Computed values

- SrTaNb2C6 (Cm): PET-MAD-S 1.6 (machine-learned potential) average volume per atom 13 Å3/atom
- TiZrPb$_2$O$_6$ (P4/mmm): r2SCAN average volume per atom 13 Å3/atom
- PtSnSe$_4$ (P2/c), -1.6% axial strain in the [010] direction: rev-vdW-DF2 average volume per atom 24 Å3/atom
- Al$_2$CuCo (P$\bar{6}$m2): EAM (force field) (remark: doubtful: it relaxed to a cell whose proportions differ from the given one's by over 8%) average volume per atom 14 Å3/atom
- β-GaSe, under biaxial strain of +2.4% in the (0001) plane: PBE+D3(BJ) average volume per atom 26 Å3/atom; vs measured: unstrained GaSe (P63/mmc): volume 24.13 Å³/atom (diffraction)
- Ta$_2$Sn$_2$Pb$_4$O$_{13}$ (Imm2): optB88-vdW average volume per atom 15 Å3/atom
- rutile WO$_2$ (P4$_2$/mnm): LDA average volume per atom 11 Å3/atom; vs measured: WO2 (P21/c): volume 11.09 Å³/atom (diffraction)
- SnGeSi2O8 (Immm): PBEsol average volume per atom 9 Å3/atom
- K$_3$PBr$_6$ (Fm$\bar{3}$m), at 1 gigapascals: PBE average volume per atom 35 Å3/atom
- GaAl6Sb7 (I-4m2), +1% biaxial strain in the (001) plane: PET-OMat-S (machine-learned potential) average volume per atom 31 Å3/atom
- MgZn2O3 (P3m1): PBE average volume per atom 12 Å3/atom
- GaIn (Aem2), +1.2% axial strain in the [001] direction: r2SCAN average volume per atom 24 Å3/atom
- Pd$_6$TlBBi (P$\bar{6}$): PBEsol average volume per atom 16 Å3/atom
- MoMnAs$_2$Cl$_2$ (Cm): rev-vdW-DF2 average volume per atom 19 Å3/atom
- Ga$_2$In$_3$P$_3$As$_2$ (Imm2), under biaxial strain of +1.5% in the (010) plane: r2SCAN average volume per atom 25 Å3/atom
- FeSi-type RuSi (P2$_1$3): MACE-MPA-0 (machine-learned potential) average volume per atom 13 Å3/atom
- Zn$_2$SeTe (P2), under biaxial strain of +2.4% in the (100) plane: MACE-MPA-0 (machine-learned potential) average volume per atom 25 Å3/atom
- skutterudite RhSb$_3$: revTPSS average volume per atom 25 Å3/atom; vs measured: volume 24.59 Å³/atom (diffraction)
- CuVTeSe (Pmm2): PBEsol average volume per atom 24 Å3/atom
- orthorhombic perovskite TiBaO$_3$: SCAN average volume per atom 13 Å3/atom; vs measured: volume 12.87 Å³/atom (diffraction)
- zinc-blende ZnS (F-43m): PBE average volume per atom 20 Å3/atom; vs measured: volume 19.84 Å³/atom (diffraction)
- Cu$_2$AgCo (Pmm2), -0.8% axial strain in the [001] direction: PBEsol average volume per atom 13 Å3/atom
- AlB5P6 (Cm), +0.8% uniaxial strain along [100]: GFN1-xTB (tight binding) average volume per atom 14 Å3/atom
- CrIr$_3$O$_6$ (Cmmm): PBE+U average volume per atom 12 Å3/atom
- SnCuAg$_2$ (Pmm2): PBEsol average volume per atom 17 Å3/atom
- CdHgSTe (P3m1): r2SCAN average volume per atom 31 Å3/atom
- HfSi$_2$ (Fm$\bar{3}$m): LDA average volume per atom 19 Å3/atom; vs measured: HfSi2 (Cmcm): volume 16.23 Å³/atom (diffraction)
- Na2Cd2CTe (Pmm2): LDA average volume per atom 23 Å3/atom
- AlTlNi$_2$ (P4/mmm): MACE-MPA-0 (machine-learned potential) average volume per atom 15 Å3/atom
- NaHSO$_4$ (P2$_1$/c): PBE average volume per atom 12 Å3/atom
- SnGeSi (Cm): PET-MAD-S 1.6 (machine-learned potential) average volume per atom 26 Å3/atom
- PtAu (R-3m): CHGNet 0.3.0 (machine-learned potential) average volume per atom 17 Å3/atom